Simulation summary

[PBE+D3(BJ)] Be4I5Br3 [P1], -1% biaxial strain in the (001) plane: volume = 30.7 Å³ per atom
[DFT (PBEsol)] tetragonal rutile stannic oxide, (110)-plane biaxial strain: +1.5%: volume = 12.5 Å³ per atom [experiment: unstrained SnO2 (P42/mnm): volume 11.91 Å³/atom (diffraction)]
[WC] hexagonal MoZrN2 [P-6m2]: volume = 12.7 Å³ per atom
[MACE-MPA-0 (machine-learned potential)] trigonal Sc3In3B2N8 [P3m1]: volume = 13.2 Å³ per atom
[DFT (PBEsol)] tetragonal sodium peroxide (NaO) [P42/mmc]: volume = 16.0 Å³ per atom [experiment: NaO (P-62m): volume 12.48 Å³/atom (diffraction)]
[DFT (PBEsol)] TiAl [P-6m2], at 8 GPa: volume = 15.2 Å³ per atom
[DFT (PBEsol)] hexagonal CuRh [P-6m2], (0001)-plane biaxial strain: +1%: volume = 12.9 Å³ per atom
[DFT (PBEsol)] ZrSi3C2Ge2 [R3m], at 8 GPa: volume = 14.0 Å³ per atom
[MACE-MPA-0 (machine-learned potential)] trigonal NiCo3Fe2 [P3m1], (11-20)-plane biaxial strain: +1.5%: volume = 11.6 Å³ per atom
[r2SCAN meta-GGA] monoclinic ordered Sn0.125Si0.375Ge0.5 [Cm]: volume = 23.1 Å³ per atom
[DFT (PBEsol)] Ga8PAs6Sb [Pmm2]: volume = 23.0 Å³ per atom
[EAM (force field)] orthorhombic Al7Cu [Cmmm]: volume = 16.0 Å³ per atom
[MACE-MPA-0 (machine-learned potential)] trigonal Zn3CdMg2O6 [P3m1], (0001)-plane biaxial strain: +2%: volume = 13.2 Å³ per atom
[PET-OMat-S (machine-learned potential)] monoclinic MoVTaSi6 [P2], (001)-plane biaxial strain: +2.4%: volume = 14.2 Å³ per atom
[DFT (PBE)] orthorhombic AlBiYN3 [Imm2], under an applied pressure of 4 GPa: volume = 13.4 Å³ per atom
[MACE-MPA-0 (machine-learned potential)] orthorhombic tridymite (silicon dioxide) [C2221]: volume = 15.8 Å³ per atom [experiment: volume 15.08 Å³/atom (diffraction)]
[PET-OMAD-S (machine-learned potential)] tetragonal TiZrBa2O6 [P4/mmm], under an applied pressure of 8 GPa: volume = 13.0 Å³ per atom
[DFT (PBEsol)] orthorhombic NbW2TiC4 [Pmm2], under an applied pressure of 5 GPa: volume = 10.5 Å³ per atom
[PET-OMat-S (machine-learned potential)] Ge2SiN4 [I-42d], -2.4% biaxial strain in the (001) plane: volume = 10.7 Å³ per atom
[PET-OMAD-S (machine-learned potential)] tetragonal Nb2CN [P4/mmm]: volume = 10.7 Å³ per atom
[PBE+D3(BJ)] trigonal ReNb3S4Se4 [P3m1], under an applied pressure of 4 GPa: volume = 18.2 Å³ per atom
[r2SCAN meta-GGA] orthorhombic MoTiK2O6 [Amm2]: volume = 12.8 Å³ per atom
[PET-MAD-S 1.6 (machine-learned potential)] MgCdS2 [R3m]: volume = 24.0 Å³ per atom
[r2SCAN+rVV10] hexagonal PbYPI2 [P-6m2]: volume = 42.9 Å³ per atom
[r2SCAN meta-GGA] tetragonal Ga5In5CoLa2 [I-4m2]: volume = 23.0 Å³ per atom
[Stillinger-Weber (force field)] Zn2SSe [P-4m2], -1% uniaxial strain along [100]: volume = 21.4 Å³ per atom
[DFT (PBE)] trigonal MoTiN2 [P-3m1]: volume = 9.9 Å³ per atom
[DFT (PBE)] AlInSiGeO7 [P1]: volume = 11.5 Å³ per atom
[r2SCAN+D3(BJ)] InGaAl2N4 [P-42m], -0.5% biaxial strain in the (001) plane: volume = 11.8 Å³ per atom
[DFT (PBEsol)] monoclinic CrTi2N3 [C2/m]: volume = 8.9 Å³ per atom
[DFT (PBE)] tetragonal Ti2BaCaO6 [P4/mmm]: volume = 12.4 Å³ per atom
[r2SCAN+rVV10] graphite (carbon) [P63/mmc], (0001)-plane biaxial strain: +2%: volume = 9.1 Å³ per atom [experiment: unstrained C (P63/mmc): volume 8.82 Å³/atom (diffraction)]